DFT results

[DFT-PBE] ZrV₃N₄ in R3̄m, no. 166, at p = 2 GPa: cell parameter a = 3.010 angstrom, unit-cell parameter c = 29.06 angstrom, volumetric mass density = 6.556 g/cm^3, mean nearest-neighbor separation = 2.095 angstrom, mean bond length between the V site and its 6 nearest neighbours = 2.081 angstrom
[DFT (r2SCAN)] MoRu₃ in P3m1, no. 156, under uniaxial strain of +3% in the [0001] direction: cell parameter a = 2.710 angstrom, unit-cell parameter c = 36.05 angstrom, volumetric mass density = 11.56 g/cm^3, mean nearest-neighbor separation = 2.693 angstrom, shortest Mo nearest-neighbour distance = 2.710 angstrom, maximum first-shell bond length around molybdenum = 3.032 angstrom
[DFT-PBEsol] Ti₃Al₅ in Pmmm, no. 47, under uniaxial strain of +2% in the [100] direction: cell parameter a = 3.965 angstrom, b = 3.981 angstrom, unit-cell parameter c = 8.017 angstrom, volumetric mass density = 3.654 g/cm^3, mean nearest-neighbor separation = 2.757 angstrom, shortest Al nearest-neighbour distance = 2.739 angstrom
[DFT-PBEsol] Fe₂CoNi₂ in I4mm, no. 107, under uniaxial strain of -2.4% in the [001] direction: cell parameter a = 2.450 angstrom, unit-cell parameter c = 17.66 angstrom, volumetric mass density = 9.026 g/cm^3, mean nearest-neighbor separation = 2.435 angstrom, shortest Co nearest-neighbour distance = 2.412 angstrom, maximum first-shell bond length around cobalt = 2.501 angstrom
[PBE+U] RbFeS2O8 in P-3m1: cell parameter a = 5.180 angstrom, unit-cell parameter c = 8.260 angstrom
[DFT-PBE] InAlAsSb in Pmm2, no. 25, +0.5% equibiaxial strain in (001): cell parameter a = 4.367 angstrom, b = 4.409 angstrom, unit-cell parameter c = 6.153 angstrom, volumetric mass density = 4.745 g/cm^3, mean nearest-neighbor separation = 2.618 angstrom, shortest Al nearest-neighbour distance = 2.551 angstrom
[DFT-PBE] NaZn₂Ge₂ in I4/mmm, no. 139, at p = 0.5 GPa: cell parameter a = 4.242 angstrom, unit-cell parameter c = 10.86 angstrom, volumetric mass density = 5.081 g/cm^3, mean nearest-neighbor separation = 2.676 angstrom, mean bond length between the Na site and its 16 nearest neighbours = 3.346 angstrom
[DFT-PBE] magnesium niobate in P4₂/mnm, no. 136: cell parameter a = 4.777 angstrom, unit-cell parameter c = 9.226 angstrom, volumetric mass density = 4.829 g/cm^3, mean nearest-neighbor separation = 2.002 angstrom; vs expt.: MgNb2O6 (magnocolumbite, Pbcn): density 4.99 g/cm³
[DFT-PBE] Ti₂HfMoC₄ in P2/m, no. 10, under uniaxial strain of +3.6% in the [001] direction: cell parameter a = 5.375 angstrom, b = 3.103 angstrom, unit-cell parameter c = 5.611 angstrom, volumetric mass density = 7.895 g/cm^3, mean nearest-neighbor separation = 2.201 angstrom, shortest Mo nearest-neighbour distance = 2.210 angstrom
[PBE+D3(BJ)] 3R-WSe2 in R3m, at 2 GPa: cell parameter a = 3.263 angstrom, unit-cell parameter c = 18.68 angstrom, volumetric mass density = 9.883 g/cm^3, mean nearest-neighbor separation = 2.526 angstrom, shortest Se nearest-neighbour distance = 2.526 angstrom, maximum first-shell bond length around selenium = 2.528 angstrom; vs expt.: WSe2 (hexagonal, P63/mmc) at ambient pressure: density 9 g/cm³
[DFT-PBE] LuNiGe₂ in Immm, no. 71: cell parameter a = 4.118 angstrom, b = 8.458 angstrom, unit-cell parameter c = 15.82 angstrom; vs expt.: a = 4.092, b = 8.418, c = 15.742 Å (293 K, diffraction, on the paper's own axes)
[DFT-PBEsol] In2GaSe3, sheet: cell parameter a = 3.909 angstrom, b = 20.36 angstrom, mean nearest-neighbor separation = 2.551 angstrom, height difference Δz between the highest and lowest atoms = 5.519 angstrom, shortest Ga nearest-neighbour distance = 2.457 angstrom, maximum first-shell bond length around gallium = 2.492 angstrom
[DFT (r2SCAN)] Zr₃Si₃N₈ in R3, no. 146, -2.4% equibiaxial strain in (0001): cell parameter a = 9.020 angstrom, unit-cell parameter c = 6.808 angstrom, volumetric mass density = 4.881 g/cm^3, mean nearest-neighbor separation = 1.796 angstrom, shortest N nearest-neighbour distance = 1.691 angstrom, maximum first-shell bond length around nitrogen = 1.972 angstrom
[PBE+U] CrFeTeO₆ in P4₂nm, no. 102: cell parameter a = 4.652 angstrom, unit-cell parameter c = 9.190 angstrom
[DFT-PBE] SnGe in P63mc: cell parameter a = 4.388 angstrom, unit-cell parameter c = 7.192 angstrom, volumetric mass density = 5.299 g/cm^3, mean nearest-neighbor separation = 2.687 angstrom, shortest Ge nearest-neighbour distance = 2.687 angstrom, maximum first-shell bond length around germanium = 2.700 angstrom
[DFT-PBEsol] Li2Fe2PAs in P4mm, -2.25% uniaxial strain along [001]: cell parameter a = 3.720 angstrom, unit-cell parameter c = 5.847 angstrom, volumetric mass density = 4.749 g/cm^3, mean nearest-neighbor separation = 2.345 angstrom, shortest P nearest-neighbour distance = 2.193 angstrom, maximum first-shell bond length around phosphorus = 2.193 angstrom